DFT results

Crystal; Space group; Case; Theory; Remark; Result; measured
BeO; Pnma; -; DFT-r2SCAN; -; "G 99 GPa; elastic modulus 248 GPa"; BeO (P63mc): shear modulus 168 GPa (isotropic average of measured elastic constants), Young's modulus 310 GPa (ceramic)
lithium aluminum vanadium oxide LiAlV2O4; P2/m; -; r2SCAN+U; -; "theoretical density 4.67 g/cm³; energy above the lowest-energy combination of other phases 94 meV/atom"; -
Ag4(SeO3)Se; P2_13; no spin; DFT-HSE06; -; heat of formation -0.37 eV atom⁻¹; -
CuCoB2O5; P4_2/mcm; -; r2SCAN+U; -; mean atomic volume 12.7 Å^3/atom; -
SnPO3Cl3; P-1; -; DFT-r2SCAN; the crystal is unstable; reaction energy for O2 evolution 5.24 eV per molecule; -
CaB4O7 (010) surface; Pmn2_1; -; DFT-r2SCAN; -; VBM depth below vacuum 6.54 eV; -
Sc2TiSnO6; R-3; -; r2SCAN+rVV10; -; heat of formation -3.23 eV atom⁻¹; -
sodium iron osmium oxide Na4Fe3OsO12; P-1; -; r2SCAN+U; -; "theoretical density 5.04 g/cm³; energy above the lowest-energy combination of other phases 95 meV/atom; Fermi-level density of states 0.13 per eV per atom"; -
Ti3Ag2Ge3; Pmmn; -; DFT-r2SCAN; -; mean atomic volume 16.6 Å^3/atom; -
intermetallic Ta2Cr3Pd7; P-3m1; -; DFT-r2SCAN; -; "theoretical density 11.50 g/cm³; energy above the lowest-energy combination of other phases 142 meV/atom; atomization energy per atom 4.79 eV atom⁻¹; Fermi-level density of states 0.43 per eV per atom"; -
Cu3InO6; C2/m; -; DFT-r2SCAN; -; calculated band gap Eg 0.26 eV; -
Mo6Co5Si7; Cmcm; -; DFT-r2SCAN; -; total magnetic moment per atom 0.00 μ_B/atom; -
copper scandium chromium sulfide CuScCr4S8; F-43m; -; DFT-HSE06; -; calculated minimum direct energy gap 2.28 eV; -
scandium platinum carbide Sc3PtC4; Immm; -; DFT-r2SCAN; -; mean atomic volume 11.8 Å^3/atom; -
intermetallic MgMn2Pd3; P4/mmm; -; DFT-r2SCAN; -; theoretical density 8.23 g/cm³; -
Mg3(BO3)(CO3)(OH); C2; -; DFT-HSE06; -; calculated band gap Eg 6.52 eV; -
Ge2IrO6; P4_2/mnm; -; DFT-r2SCAN; -; heat of formation -1.48 eV atom⁻¹; -
niobium vanadium oxide Nb2VO7; Cm; -; r2SCAN+U+rVV10; -; calculated band gap Eg 0.75 eV; -
nickel palladium antimonide Ni2Pd5Sb; I4/mmm; (114) surface; DFT-r2SCAN; -; WF 4.71 eV; -
bismuth vanadium oxide BiV3O6; P2_1/c; -; r2SCAN+U+rVV10; -; "largest local moment 1.53 μB; energy of the lowest non-ferromagnetic order relative to the ferromagnetic state -19 meV per magnetic atom"; -
La2Ni17; P6/mmm; double counting: fixed, bands: r2scan, kelvin: 600; r2SCAN+DMFT at 600 K with a fixed double counting, paramagnetic; -; "gap in the paramagnetic DMFT spectral function 0.0 eV; largest long-lived local moment of the paramagnet along a single axis from dynamical mean-field theory 0.40 μB"; -
CdAt2; P4_2/nmc; -; r2SCAN+rVV10; -; total magnetic moment per atom 0.00 μ_B/atom; -
ZnBe(SeO4)2; P-4; -; DFT-r2SCAN; -; K0 25 GPa; -
Ti4Mn4Al; Pmma; -; DFT-PBEsol; -; total magnetic moment per atom 0.32 μ_B/atom; -
magnesium indium ruthenium oxide Mg2InRuO6; R3; bands: r2scan; constrained RPA (on r2SCAN's bands without spin); -; "Hubbard parameter U of the frontier d bands in the constrained random-phase approximation 2.7 eV; intra-atomic exchange parameter J_cRPA for the frontier d states 0.25 eV; frontier d-band interaction-to-bandwidth ratio U/W (cRPA) 3.20; interionic electron-transfer cost normalised to the hopping-induced spread of the orbitals 3.86"; -
nickel hafnium oxide NiHf2O6; P-1; -; r2SCAN+U; -; "largest local moment 1.12 μB; spontaneous magnetization 0.00 T; energy of the lowest non-ferromagnetic order relative to the ferromagnetic state -28 meV per magnetic atom"; -
NbBi2Sb; P-1; -; r2SCAN+rVV10; -; mean atomic volume 28.7 Å^3/atom; -
lanthanum manganese fluoride LaMnF6; P2_1/m; -; r2SCAN+U; -; "theoretical density 4.83 g/cm³; energy above the lowest-energy combination of other phases 31 meV/atom"; -
MgSiO3; R32; -; DFT-r2SCAN; -; total magnetic moment per atom 0.00 μ_B/atom; -
ZnGe2Sb2; C2/m; -; r2SCAN+rVV10; -; "energy above the lowest-energy combination of other phases 57 meV/atom; Fermi-level density of states 0.05 per eV per atom"; -
yttrium rhodium antimonide Y3Rh2Sb3; Cmcm; (021) surface; DFT-r2SCAN; -; WF 3.44 eV; -
LiErO2; I41/amd; -; DFT-r2SCAN; -; "theoretical density 6.99 g/cm³; energy above the lowest-energy combination of other phases 16 meV/atom"; -